DFT results

FrRuCl6 (space group R-3) / MS-PBEl (remark: not the ground state) / formation energy -0.83 eV per atom
V$_{2}$Co$_{3}$Al (space group P4/mmm, tetragonal) / r2SCAN / formation energy -0.32 eV per atom
Mg$_{3}$CuGa$_{3}$Ge$_{2}$ (space group P$\bar{6}$2m, hexagonal) / r²SCAN+SOC / formation energy -0.14 eV per atom
YRh2NiB (space group P4/mmm) / GAM / formation energy -0.62 eV per atom
WMo$_{2}$AlC$_{2}$ (space group P6$_{3}$/mmc, hexagonal) / LDA (remark: doubtful: it includes the strain energy of another functional's geometry) / formation energy -0.05 eV per atom
AgCuZnSiTe$_{2}$Se$_{2}$ (space group P1, triclinic) / r²SCAN+D4 / formation energy -0.31 eV per atom
Pb$_{2}$Sb$_{2}$O$_{4}$BrCl (space group Amm2, orthorhombic) / rSCAN (remark: doubtful: it includes the strain energy of another functional's geometry) / formation energy -1.47 eV per atom
YNiSiN (space group P4/nmm, tetragonal) / BEEF-vdW (remark: doubtful: it includes the strain energy of another functional's geometry) / formation energy -1.09 eV per atom
Tl2BaPtO4 (space group I-4m2) / OFR2 / formation energy -1.12 eV per atom
Li$_{4}$SrSb$_{2}$ (space group R$\bar{3}$m, rhombohedral) / LDA / formation energy -0.83 eV per atom
Sr$_{2}$Ag$_{2}$HfSe$_{5}$ (space group C2/m, monoclinic) / PET-MAD-S 1.6 (machine-learned potential) / formation energy -1.43 eV per atom
full-Heusler TiNi$_{2}$Sn / LDA / formation energy -0.43 eV per atom; vs experiment: formation enthalpy -187 kJ/mol (298 K, direct reaction calorimetry)
Ti$_{4}$IrZn (space group P4/mmm, tetragonal) / optB88-vdW / formation energy -0.45 eV per atom
Zr2AuP (space group Amm2) / PBEsol / formation energy -0.93 eV per atom
Ni2AuAl (space group P4/mmm) / SCAN / formation energy -0.50 eV per atom
CaTi$_{2}$N$_{3}$ (space group Immm, orthorhombic) / HSE06 / formation energy -1.57 eV per atom
Zr2AgSi (space group P4/mmm) / OFR2 / formation energy -0.32 eV per atom
Ta$_{2}$C (tantalum hemicarbide) (space group Fd$\bar{3}$m, cubic) / HSE06 (remark: doubtful: it includes the strain energy of another functional's geometry) / formation energy -0.58 eV per atom; vs experiment: Ta2C (P-3m1): formation enthalpy -51 kcal/mol, or -0.737 eV/atom (298 K)
In$_{4}$AlN$_{5}$ (space group I$\bar{4}$m2, tetragonal) / PET-MAD-S 1.6 (machine-learned potential) / formation energy -0.37 eV per atom
CdMnCr$_{4}$Se$_{8}$ (space group F$\bar{4}$3m, cubic) / r2SCAN / formation energy -0.87 eV per atom
HgSb$_{2}$S$_{4}$ (space group C2/m, monoclinic) / PBEsol / formation energy -0.28 eV per atom
K3YNb2O8 (space group P-3m1) / r2SCAN / formation energy -2.84 eV per atom
Mg3Zn2Te5 (space group I-4m2) / LDA (remark: doubtful: it includes the strain energy of another functional's geometry) / formation energy -0.63 eV per atom
LiYSSe (space group R3m, rhombohedral) / MS1 / formation energy -1.91 eV per atom
Mg$_{2}$CdZnS$_{4}$ (space group P3m1, trigonal) / PBEsol / formation energy -1.06 eV per atom
InGa4PBi4 (space group R3m) / optB88-vdW (remark: doubtful: it includes the strain energy of another functional's geometry) / formation energy 0.04 eV per atom
Cd2HgZnSe2S2 (space group Pmm2) / MACE-MPA-0 (machine-learned potential) / formation energy -0.54 eV per atom
AuGa$_{5}$Te$_{8}$ (space group P$\bar{4}$2m, tetragonal) / PBEsol+D3(BJ) (remark: doubtful: it includes the strain energy of another functional's geometry) / formation energy -0.18 eV per atom
MnFe$_{2}$ZnN (space group P4/mmm, tetragonal) / SCAN (remark: doubtful: it includes the strain energy of another functional's geometry) / formation energy -0.22 eV per atom
Sr3CaS4 (space group P4/mmm) / MACE-MPA-0+D3(BJ) (machine-learned potential) / formation energy -2.30 eV per atom
MgPSe (space group Pmn2$_{1}$, orthorhombic) / HSE06 (remark: doubtful: it includes the strain energy of another functional's geometry) / formation energy -0.46 eV per atom
Cd$_{2}$SSe (space group I4$_{1}$/amd, tetragonal) / optB88-vdW / formation energy -0.60 eV per atom